SevenNet-l3i5 (machine-learned potential) predicts that Ta₂Se₃S (No. 156) (remark: doubtful: it includes the strain energy of another functional's geometry) has a formation energy of -0.8 eV atom⁻¹.
GGA-PBE gives WCo₂Ni₂Si₇ (No. 160) (remark: doubtful: it includes the strain energy of another functional's geometry) a formation energy of -0.3 eV atom⁻¹.
PBE+D3(BJ) predicts that a free-standing 2D crystal of Sb₂SeTe₂ (No. 160) (1 layer thick) has a formation energy of -0.1 eV atom⁻¹.
r²SCAN gives In₃P₂As (No. 8) a formation energy of -0.4 eV atom⁻¹.
PET-OMAD-S+D3(BJ) (machine-learned potential) predicts that a free-standing 2D crystal of In₄TeSeS₂ (No. 8) (1 layer thick) has a formation energy of -0.3 eV atom⁻¹.
LAK gives In3AlGa2Zn3O12 (Cm) (remark: doubtful: it includes the strain energy of another functional's geometry) a formation energy of -2.2 eV atom⁻¹.
PBEsol+D3 predicts that GeSiO4 (C2) has a formation energy of -2.1 eV atom⁻¹.
PBE+D3(BJ) gives aluminium phosphate (AlPO₄) (No. 4) a formation energy of -2.6 eV atom⁻¹. In the lab, AlPO4 (berlinite, P3121) shows a formation enthalpy of -1733.4 kJ/mol (298.15 K).
GGA-PBEsol predicts that silica (SiO₂) (No. 33) has a formation energy of -2.9 eV atom⁻¹. In experiments on SiO2 (P3221), the formation enthalpy is -910.6 kJ/mol, or -3.146 eV/atom (298.15 K, CODATA key value).
r2SCAN+rVV10 predicts that a free-standing 2D crystal of Hf₄Se₃S₅ (No. 8) (1 layer thick) (remark: doubtful: it includes the strain energy of another functional's geometry) has a formation energy of -1.7 eV atom⁻¹.
SevenNet-l3i5 (machine-learned potential) predicts that Sn₅GeN₈ (No. 6) has a formation energy of 0.2 eV atom⁻¹.
MACE-MPA-0 (machine-learned potential) predicts that Ca2NI (R-3m) has a formation energy of -1.3 eV atom⁻¹.
PET-MAD-S 1.6+D3(BJ) (machine-learned potential) predicts that a free-standing 2D crystal of HfSnSe₂S₂ has a formation energy of -1.0 eV atom⁻¹.
GGA-PBE gives Ta₂NbCN₂ (No. 38) a formation energy of -0.9 eV atom⁻¹.
PET-OMat-S+D3(BJ) (machine-learned potential) predicts that a free-standing 2D crystal of antimony sulfide (Sb₂S₃) (No. 12) (1 layer thick) has a formation energy of -0.3 eV atom⁻¹.
LDA predicts that Zr₂N (No. 136) (remark: doubtful: it includes the strain energy of another functional's geometry) has a formation energy of -1.7 eV atom⁻¹.